DFT results

- SiTe3Y (P-1, triclinic): DFT-HSE06 calculated smallest direct band-gap energy E_g,dir 2.45 eV
- Ca3MoO6 (P2_1/c, monoclinic): DFT-HSE06 calculated smallest direct band-gap energy E_g,dir 4.00 eV, calculated fundamental gap including spin–orbit effects 3.80 eV
- Se2SrTeTl4 (I4/mcm, tetragonal): r2SCAN+rVV10 calculated smallest direct band-gap energy E_g,dir 0.87 eV
- hafnium trisulfide (P2_1/m, monoclinic): DFT-HSE06 calculated smallest direct band-gap energy E_g,dir 2.03 eV [experiment: HfS3 (monoclinic ZrSe3-type, P21/m): smallest direct gap 2.3 eV (nanostructure, UV-vis-NIR absorption)]
- BiScO4 (P4/m): DFT-HSE06 calculated smallest direct band-gap energy E_g,dir 2.47 eV
- Gd2V2O2Se3 (C2/m): DFT-HSE06 calculated smallest direct band-gap energy E_g,dir 2.52 eV, calculated fundamental gap including spin–orbit effects 2.44 eV
- Ga4Ge6N14Zn3 (P3, trigonal): HSEsol calculated smallest direct band-gap energy E_g,dir 3.53 eV, D_calc 5.97 g/cm³, formation energy with respect to competing phases 33 meV per atom
- In2LuNaSc2Se6 (Cmcm, orthorhombic): DFT-HSE06 calculated smallest direct band-gap energy E_g,dir 1.42 eV, calculated fundamental gap including spin–orbit effects 1.12 eV
- La2O3SSr (R3m, rhombohedral): DFT-HSE06 calculated smallest direct band-gap energy E_g,dir 4.46 eV
- NaLiGd2Mg2Si2O8F4 (I41/acd): DFT-HSE06 calculated smallest direct band-gap energy E_g,dir 6.46 eV
- tin telluride (Pnma, orthorhombic): DFT-r2SCAN calculated smallest direct band-gap energy E_g,dir 0.90 eV, calculated fundamental gap including spin–orbit effects 0.46 eV [experiment: SnTe (Fm-3m): band gap 0.2 eV; SnTe (NaCl type, Fm-3m): band gap 0.18 eV (300 K)]
- KVO3 (Pbcm): DFT-HSE06 calculated smallest direct band-gap energy E_g,dir 4.65 eV [experiment: band gap 3.1 eV (powder, 295 K, diffuse reflectance)]
- Al4CaHf4Mg3O24Y4 (I-4, tetragonal): DFT-HSE06 calculated smallest direct band-gap energy E_g,dir 6.50 eV
- Ba6Cu3Ge4Li7MgS24Si2 (P1, triclinic): DFT-HSE06 calculated smallest direct band-gap energy E_g,dir 3.27 eV
- LiO3W (P-1, triclinic): DFT-HSE06 calculated smallest direct band-gap energy E_g,dir 2.27 eV, calculated fundamental gap including spin–orbit effects 2.21 eV
- CaLi4N6Si2Sr2 (Cm, monoclinic): DFT-HSE06 calculated smallest direct band-gap energy E_g,dir 3.89 eV, calculated fundamental gap including spin–orbit effects 3.77 eV